Simulation summary

| Crystal | Symmetry | System | Method | Remark | Result | lab value |
|---|---|---|---|---|---|---|
| CrMoO₅S | Pm, monoclinic | free-standing 2D crystal, 1 layer | PBE+D3(BJ) | doubtful | mean distance to the nearest neighbour 1.720 Å; height between the outermost atoms 4.304 Å; lattice constant a 4.250 Å; lattice constant b 6.206 Å | - |
| ordered SnSe₀.₇₅S₀.₂₅ | Pm-3m, cubic | - | GGA-PBEsol | doubtful: the cell and its end members may not have kept one structure | energy of mixing from SnSe and SnS in the Fm-3m structure 10.20 meV/atom | - |
| ordered Mg₀.₂₅Zn₀.₇₅O | Pmm2, orthorhombic | N incorporated on the O sublattice (N_O) (next to 2 Mg and 2 Zn), 12.5% N | GGA-PBE | doubtful | calculated widest gap near the Fermi level 0.824 eV | Mg0.25Zn0.75O (alloy, P63mc): band gap 3.83 eV (film, optical absorption) |
| Ti2V2CN | C2/m | (100) surface, 3.4 Å film | GGA-PBEsol | - | surface energy 2.70 J/m² | - |
| SiSe₂ (silicon diselenide) | Ibam, orthorhombic | neutral Se vacancy defect (Vac_Se), 36-atom cell | PBE+D3(BJ) | - | mean outward shift of the defect site's first shell of neighbours -0.053 Å; largest shift of a host atom 0.351 Å | - |
| Sn2S3Se | Imm2 | (110) surface, 10.5 Å film | PW91 | - | ionization energy 5.72 eV | - |
| CsGeBr₂I | Pm, monoclinic | neutral Br on the I site (Br_I), 30-atom cell | GGA-PBEsol | - | mean outward shift of the defect site's first shell of neighbours -0.086 Å; largest shift of a host atom 0.136 Å | - |
| Co2Al5 | C2/m | (110) surface, 10.4 Å film | r2SCAN meta-GGA | doubtful: it includes the strain energy of another functional's geometry | surface energy 1.89 J/m² | - |